{"formula": "γ-TiAl", "sg": "P4/mmm", "case": "-2% uniaxial strain along [001]", "xc": "optB88-vdW", "density of states within about 0.2 eV of the Fermi energy [states/eV per atom]": 0.913, "average vF [10⁵ m/s]": 3.621, "E_strain [meV/atom]": 2.194, "uniaxial tensile stress (negative in compression) [GPa]": -2.011}
{"formula": "GaIn2AlN4", "sg": "I-4", "xc": "AM05", "remark": "doubtful: it includes the strain energy of another functional's geometry", "E_form [eV atom⁻¹]": -0.53}
{"formula": "B1 strontium oxide", "xc": "PET-MAD-S 1.6 (machine-learned potential)", "volume [Å³ per atom]": 17.2, "experimental value": "volume 14.99 Å³/atom (diffraction)"}
{"formula": "ZrPtGe", "sg": "P2_1/m", "xc": "PET-OMat-S (machine-learned potential)", "volume [Å³ per atom]": 18.0, "experimental value": "ZrPtGe (Pnma): volume 16.91 Å³/atom (295 K, diffraction)"}
{"formula": "Ga2AlPAs2", "sg": "P3m1", "case": "external pressure of 2 GPa", "xc": "hybrid DFT (HSE06)", "calculated direct band gap [eV]": 2.164}
{"formula": "Sc2Pt3Al", "sg": "R-3m", "xc": "HSE12s+SOC", "calculated band-gap energy [eV]": 0.00}
{"formula": "CsAgC2", "sg": "P4/mmm", "xc": "r2SCAN+SOC", "volume [Å³ per atom]": 30.4}
{"formula": "MnFeZn4", "sg": "P4/mmm", "xc": "hybrid DFT (HSE06)", "remark": "doubtful", "E_form [eV atom⁻¹]": -0.02}
{"formula": "AlSbSe3", "sg": "C2/m", "xc": "MACE-MPA-0+D3(BJ) (machine-learned potential)", "lowest zone-center optical phonon frequency (negative if imaginary) [cm⁻¹]": 31.40}
{"formula": "NbMo5", "sg": "Cmmm", "xc": "HSE03", "elastic Debye temperature θD [K]": 475.6}
{"formula": "Zr2AuZn", "sg": "I4/mmm", "xc": "DFT (PBEsol)", "unit-cell edge length a [Å]": 4.214, "cell parameter along the c axis [Å]": 8.245, "crystallographic density Dx [g cm⁻³]": 10.09, "avg. NN distance rNN [Å]": 2.948}
{"formula": "MoGe", "sg": "P4/nmm", "xc": "DFT (PBEsol)", "remark": "doubtful: the smearing may have much effect on the result; without LO-TO splitting", "highest phonon wavenumber at q = 0 (without LO–TO splitting) [cm⁻¹]": 250}